kröhnkite (Na2Cu(SO4)2·2H2O): calculated and measured properties

Density
- measured: 2.913 g/cm³ (kröhnkite)
- calculated, r²SCAN: 2.94 g/cm³
- calculated, r²SCAN+U: 2.95 g/cm³

Volume
- measured: 10.13 Å³/atom (diffraction)
- calculated, r²SCAN+U: 10.01 Å³/atom
- calculated, r²SCAN: 10.03 Å³/atom